Computed values

ScMnBi2O6 (space group No. 14)
functional: r2SCAN meta-GGA
volume: 12.5 Å³/atom

Ga2Rh3Ba (space group No. 191)
functional: r2SCAN meta-GGA
ratio of the second-greatest to the greatest of the three principal plasma energies: 0.48
share of sunlight that a flat surface absorbs: 39 %
transmittance of daylight through a film 10 nm thick: 36 %
plasmonic quality −ε1/ε2 at 633 nm: 0.32
reflectance at 633 nm: 52 %
contrast of the reflectance between polarisations at 633 nm: 39 points

Ta6O (space group No. 12)
functional: Ziman's formula (on r2SCAN's electron-phonon coupling, with PBEsol's spin-orbit correction)
rise of the phonon-limited resistivity with temperature at 300 K in r2SCAN, with any correction for spin-orbit coupling: 0.365 % per K

potassium strontium orthophosphate (space group No. 62)
functional: r2SCAN+rVV10
volume: 13.8 Å³/atom
observed: volume 14.08 Å³/atom (293 K, diffraction)

AsSe2 (space group No. 5)
functional: Boltzmann equation in the hybrid HSE06+D3
remark: relaxed again to a b axis 7% shorter than its try's
ratio of the best direction's lattice thermal conductivity to the worst's at 300 K by the Boltzmann equation in HSE06: 4.45
share of the lattice thermal conductivity that is tunnelling between modes at 300 K by the Boltzmann equation in HSE06: 6.75 %
mean width of the phonons, as a share of their frequency, at 300 K by the Boltzmann equation in HSE06: 1.51 %
lattice thermal conductivity in its worst direction at 300 K by the Boltzmann equation in HSE06: 0.50 W/(m K)
mean lattice thermal conductivity in HSE06 at 300 K: 1.64 W/(m K)

SnRh4Sb (space group No. 31)
functional: r2SCAN meta-GGA
bulk modulus: 191 GPa

SnZnCu2Te2Se2 (space group No. 5)
functional: HSE06 hybrid DFT
lattice thermal conductivity along a at 300 K by the Boltzmann equation in HSE06: 5.21 W/(m K)
lattice thermal conductivity along b at 300 K by the Boltzmann equation in HSE06: 5.52 W/(m K)
lattice thermal conductivity along c at 300 K by the Boltzmann equation in HSE06: 5.58 W/(m K)
free path beyond which half of the heat is carried at 300 K by the Boltzmann equation in HSE06: 105.4 nm
mean lattice thermal conductivity with one isotope of each element at 300 K by the Boltzmann equation in HSE06: 5.42 W/(m K)
share of the heat-carrying phonons' scattering that is by four-phonon collisions at 300 K by the Boltzmann equation in HSE06: 13.4 %

TiW3 (space group Fm-3m)
functional: r2SCAN meta-GGA
bulk modulus: 262 GPa